At the PBEsol level, Na3Li2Cl5 [C2/m] (remark: doubtful) shows a hole eff. mass (directional harmonic avg.) of 1.397 m₀. According to PET-OMAD-S (machine-learned potential), HfSi3C4 [P3m1] (remark: without LO-TO splitting) has a highest optical phonon frequency at Γ of 892 cm⁻¹. According to GFN1-xTB (tight binding), Ga4PAs3 [Pc] has an average volume per atom of 23.6 Å³ per atom. According to rev-vdW-DF2, B6N5P [R32] has a calculated minimum vertical band gap of 1.916 eV. In experiments on TaS2 (Fmm2), the volume is 35.06 Å³/atom (diffraction). At the PBE+D3(BJ) level, 1T-tantalum disulfide shows an average volume per atom of 18.6 Å³ per atom. According to rigid-ion Morse (force field), TiSnBa2O6 [Amm2] (remark: doubtful) has an average volume per atom of 13.4 Å³ per atom. According to PET-OMat-S (machine-learned potential), C15 NaPt2 [Fd-3m] (at 2.5 GPa) (remark: without LO-TO splitting) has a highest optical phonon frequency at Γ of 242 cm⁻¹. At the r²SCAN level, gallium phosphate [I-4] (+3.6% uniaxial strain along [110], other dimensions held) shows an energy difference ΔE with respect to the unstrained lattice of 1.920 meV/atom and a uniaxial tensile stress (negative in compression) of 1.570 GPa. Experimentally, PtK2C2 (P-3m1) has a highest zone-centre phonon of 1840 cm⁻¹ (powder, Raman). At the PBE level, PtK2C2 [P-3m1] (remark: without LO-TO splitting) shows a highest optical phonon frequency at Γ of 1782 cm⁻¹. At the LDA (VWN) level, TaSnPtS6 [P3m1] (-3% uniaxial strain along [1-100]) shows a DOS within ~0.2 eV of EF of 0.222 states/eV per atom. According to LDA, Zn3CdTe4 [P3m1] (+1.2% biaxial strain in the (0001) plane) has a calculated minimum vertical band gap of 0.748 eV. At the PBE+D3(BJ) level, silica [P6222] (remark: doubtful: it includes the strain energy of another functional's geometry) shows an energy difference ΔE with respect to the P43212 phase of -10.44 meV/atom.